Calculated properties

rhombohedral dibismuth tritelluride
functional: PBE0
cell volume per atom: 36.4 A^3/atom
experiment: volume 33.95 Å³/atom (diffraction)

fcc Ca (Fm-3m)
functional: vdW-DF-cx
cell volume per atom: 40.9 A^3/atom
experiment: volume 43.63 Å³/atom (299 K, diffraction)